Crystal, Symmetry, System, Method, Remark, Result, experimental value
Cs2RbIrO6, Fm-3m, -, PBEsol, doubtful, harmonic mean of the directional hole effective masses 5.662 m₀, -
ZnGaZr4C2, No. 187, -, PET-OMAD-S (machine-learned potential), -, wavenumber of the lowest-lying optical phonon at the Brillouin zone centre (negative if imaginary) 54.12 cm⁻¹, -
ordered Ba0.2Ca0.8O, No. 12, -, PBEsol, -, compression modulus 99 GPa, -
Hg2Cd3SeTe4, No. 160, "(10-10) biaxial strain, ε∥ = -2.4%, ε⊥ = 0", PBEsol, -, energy difference ΔE with respect to the unstrained lattice 12.14 meV per atom; average of the two in-plane principal stresses (tension taken as positive) -2.580 GPa, -
Ga3RuCa2, No. 166, -, HSE06, doubtful: it includes the strain energy of another functional's geometry, enthalpy of formation -0.4 eV atom⁻¹, -
CdNiYSi2, No. 119, -, LAK, -, volume 18 A^3/atom, -
lithium tetrafluoroaurate, No. 140, -, HSE06, -, volume 13 A^3/atom, LiAuF4 (C2/c): volume = 12.22 Å³/atom (diffraction)
HfZr3H8, I4/mmm, -, PET-OMAD-S (machine-learned potential), -, enthalpy of formation -0.7 eV atom⁻¹, -
ScPtBi, F-43m, -, PBEsol, -, modulus of rigidity (Hill average) 46.45 GPa; VRH-averaged elastic modulus E 122.2 GPa; elastic modulus C11 164.8 GPa; elastic modulus C12 83.16 GPa; elastic modulus C44 50.64 GPa; polycrystalline Poisson's ratio ν (Hill average) 0.316, -
Zr2Co3Al, R-3m, -, r2SCAN, -, enthalpy of formation -0.3 eV atom⁻¹, -
MgGaAlSeS2Te, P1, "+1.6% biaxial strain in the (001) plane, other dimensions held", r2SCAN, -, energy difference ΔE with respect to the unstrained lattice 3.438 meV per atom; average of the two in-plane principal stresses (tension taken as positive) 1.302 GPa, -
CsNS3, R3m, -, PET-MAD-S 1.6 (machine-learned potential), -, elastic modulus C44 4.64 GPa; polycrystalline Poisson's ratio ν (Hill average) 0.261; longitudinal sound speed in the polycrystalline material 2.572 km s⁻¹; polycrystalline transverse sound velocity 1.463 km s⁻¹; θD from elastic constants 157.1 K, -
B5Bi2As2Sb, R3m, -1% biaxial strain in the (0001) plane, AM05, -, theoretical band gap 0.3 eV, -
CsCO3, No. 167, -, LDA, -, enthalpy of formation -1.6 eV atom⁻¹, -
bismuth vanadate, No. 141, cell parameters taken from YVO4, revTPSS, -, theoretical band gap 2.3 eV, -
GeSi5, No. 44, +2% [001] uniaxial strain, MACE-MPA-0 (machine-learned potential), -, volume 21 A^3/atom, -
silver orthotellurate, No. 148, -, PBEsol, -, modulus of rigidity (Hill average) 16.86 GPa; VRH-averaged elastic modulus E 46.74 GPa; elastic modulus C11 101.7 GPa; elastic modulus C12 49.84 GPa; elastic modulus C13 62.12 GPa; elastic modulus C33 71.79 GPa, -
SnHgPb2S4, No. 25, -, optB86b-vdW, doubtful: it includes the strain energy of another functional's geometry, enthalpy of formation -0.5 eV atom⁻¹, -
Tl2BaTe4, No. 66, -, rev-vdW-DF2, -, N(E) within ~0.4 eV of EF 0.194 states/eV per atom, -
CuNb4, No. 12, -, HSE06, -, theoretical band gap 0.0 eV, -
Be3CdS3Se, No. 25, -, PBEsol, -, theoretical smallest direct gap 2.543 eV, -
In3Al2P4As, R3m, on the lattice of Ga3Al2P4As, HSE06, -, theoretical band gap 1.6 eV, -
Al7As4Sb3, No. 160, -, PBEsol, -, elastic modulus C13 33.59 GPa; elastic modulus C33 123.4 GPa; elastic modulus C44 29.57 GPa; polycrystalline Poisson's ratio ν (Hill average) 0.270; empirically estimated Vickers hardness 5.108 GPa; longitudinal sound speed in the polycrystalline material 5.196 km s⁻¹, -
CrVB4, No. 47, -, TM, -, theoretical band gap 0.0 eV, -
SnHfTi2, No. 63, -, AM05, -, N(E) within ~0.2 eV of EF 0.739 states/eV per atom, -
Sc2Cu2S3Te, No. 5, -, PBEsol, -, theoretical band gap 0.4 eV, -
nickel tungstate, No. 13, -1% biaxial strain parallel to (001), r2SCAN, not the ground state, maximum atom-resolved spin moment 1.670 Bohr magnetons; energy difference ΔE with respect to the unstrained lattice 2.046 meV per atom; average of the two in-plane principal stresses (tension taken as positive) -3.132 GPa, "unstrained NiWO4 (P2/c): ordered moment = 2.25 μB (single crystal, for Ni, single-crystal neutron diffraction)"
PbBaI, No. 166, +2% [11-20] uniaxial strain, MACE-MPA-0+D3(BJ) (machine-learned potential), -, energy difference ΔE with respect to the unstrained lattice 1.013 meV per atom; uniaxial tensile stress (negative in compression) 0.383 GPa, -
δ′-dititanium nitride, -, +1% biaxial strain parallel to (001), GFN1-xTB (tight binding), -, wavenumber of the lowest-lying optical phonon at the Brillouin zone centre (negative if imaginary) 190.2 cm⁻¹, -
ordered Sc0.5Al0.5N, No. 123, -, SCAN, -, volume 10 A^3/atom, -
CdMgSSe, No. 25, pressure: 1 GPa, HSE06, -, theoretical smallest direct gap 2.693 eV, -
TiSn3S7Te, No. 156, -, BEEF-vdW, doubtful: it relaxed to a cell whose proportions differ from the given one's by over 8%, N(E) within ~0.4 eV of EF 0.235 states/eV per atom, -